{"formula": "Al₂MoTi₃", "sg": "Cmmm", "xc": "SevenNet-l3i5 (machine-learned potential)", "mean atomic volume [Å³/atom]": 16.1}
{"formula": "ordered NbSn₁.₅Ge₀.₅", "sg": "Fdd2", "xc": "GGA-PBEsol", "mean atomic volume [Å³/atom]": 20.9}
{"formula": "C3Br5AuClN", "sg": "P21/m", "xc": "rVV10", "remark": "doubtful: the cell's symmetry or starting geometry may have kept it from a lower structure", "mean atomic volume [Å³/atom]": 24.6}
{"formula": "TaNbNi2Si2", "sg": "Pmn21", "case": "at 16 GPa", "xc": "r2SCAN meta-GGA", "mean atomic volume [Å³/atom]": 12.5}
{"formula": "CuInTe₂", "sg": "Pmn2₁", "case": "(001) in-plane biaxial strain of +3%", "xc": "GGA-PBEsol", "mean atomic volume [Å³/atom]": 30.2, "experimental value": "unstrained CuInTe2 (I-42d): volume = 29.33 Å³/atom (diffraction)"}
{"formula": "Ge₃Li₄Sr", "sg": "P4/mmm", "xc": "DFT-LDA", "mean atomic volume [Å³/atom]": 19.6}
{"formula": "InGaS3", "sg": "Cmc21", "xc": "HSE06+D3", "mean atomic volume [Å³/atom]": 22.6}
{"formula": "Cl₃HfK", "sg": "P6₃/mmc", "xc": "GGA-PBEsol", "mean atomic volume [Å³/atom]": 25.1}
{"formula": "BaTaO2", "sg": "C2/m", "xc": "r2SCAN meta-GGA", "mean atomic volume [Å³/atom]": 14.7}
{"formula": "Nb4MnRu", "sg": "Pmmn", "xc": "r2SCAN meta-GGA", "mean atomic volume [Å³/atom]": 16.0}
{"formula": "C₂₀H₁₆Br₄FeS₈Se₈", "sg": "P1̄", "case": "(010) in-plane biaxial strain of -0.8%", "xc": "r²SCAN+D3(BJ)", "mean atomic volume [Å³/atom]": 15.6}
{"formula": "AsAuSr", "sg": "P6̄m2", "case": "(0001) in-plane biaxial strain of +1.6%", "xc": "PET-OMat-S (machine-learned potential)", "mean atomic volume [Å³/atom]": 26.0}
{"formula": "IrI3", "sg": "P-31m", "xc": "r²SCAN+rVV10", "mean atomic volume [Å³/atom]": 33.8}
{"formula": "Br₂F₄Pb₃", "sg": "P3̄m1", "xc": "SevenNet-l3i5 (machine-learned potential)", "mean atomic volume [Å³/atom]": 25.8}
{"formula": "BaBiK", "sg": "P6̄2m", "xc": "N12", "mean atomic volume [Å³/atom]": 43.0}
{"formula": "ordered Cd₀.₄Zn₀.₆S₀.₂Se₀.₈", "sg": "R3m", "xc": "Stillinger-Weber (force field)", "mean atomic volume [Å³/atom]": 24.1}
{"formula": "As₅Ga", "sg": "Cc", "case": "pressurized to 8 GPa", "xc": "r²SCAN+D3(BJ)", "mean atomic volume [Å³/atom]": 18.7}
{"formula": "ordered In₀.₅Al₁.₅NAs", "sg": "Cm", "case": "pressurized to 3 GPa", "xc": "r2SCAN meta-GGA", "mean atomic volume [Å³/atom]": 16.5}
{"formula": "CGa₂V₆", "sg": "I4/mmm", "case": "(100) in-plane biaxial strain of +0.75%", "xc": "PET-MAD-S 1.6 (machine-learned potential)", "mean atomic volume [Å³/atom]": 12.9}
{"formula": "wurtzite MgSe", "xc": "WC", "mean atomic volume [Å³/atom]": 26.7}
{"formula": "CSnY₂", "sg": "P6₃/mmc", "xc": "HSE06 hybrid DFT", "mean atomic volume [Å³/atom]": 22.4}
{"formula": "LiYCu4", "sg": "F-43m", "xc": "MS-PBEl", "mean atomic volume [Å³/atom]": 14.9}
{"formula": "CCu₃S₄", "sg": "I4̄2m", "case": "-1% [001] uniaxial strain", "xc": "r²SCAN+D3(BJ)-ATM", "mean atomic volume [Å³/atom]": 15.1}
{"formula": "GeMgO₃", "sg": "P2₁/m", "case": "pressurized to 2 GPa", "xc": "rev-vdW-DF2", "mean atomic volume [Å³/atom]": 11.8, "experimental value": "GeMgO3 (C2/c) at ambient pressure: volume = 10.88 Å³/atom (293 K, diffraction)"}
{"formula": "Au₄Ti", "sg": "Pnma", "xc": "PET-MAD-S 1.6 (machine-learned potential)", "mean atomic volume [Å³/atom]": 17.1}
{"formula": "In₂SSn", "sg": "I4̄2d", "case": "(001) in-plane biaxial strain of +3%", "xc": "GAM", "mean atomic volume [Å³/atom]": 35.6}
{"formula": "Ag₄Cl₅Cu", "sg": "R3m", "xc": "MACE-MPA-0 (machine-learned potential)", "mean atomic volume [Å³/atom]": 26.1}
{"formula": "Br₄Cl₂Cs₂Rh", "sg": "I4/mmm", "xc": "r2SCAN meta-GGA", "mean atomic volume [Å³/atom]": 32.6}
{"formula": "AsCoSc₂", "sg": "Amm2", "case": "(010) in-plane biaxial strain of -1.2%", "xc": "HSE06 hybrid DFT", "mean atomic volume [Å³/atom]": 17.0}
{"formula": "Co₄Ga₃Ru", "sg": "P4/mmm", "xc": "SOGGA11", "mean atomic volume [Å³/atom]": 12.5}
{"formula": "Hf₂Pt₃RuSi₄", "sg": "P4̄m2", "case": "pressurized to 15 GPa", "xc": "SG4", "mean atomic volume [Å³/atom]": 14.6}
{"formula": "CoGe₃Pd₃Ti₂", "sg": "Amm2", "xc": "HSE06 hybrid DFT", "remark": "doubtful", "mean atomic volume [Å³/atom]": 15.4}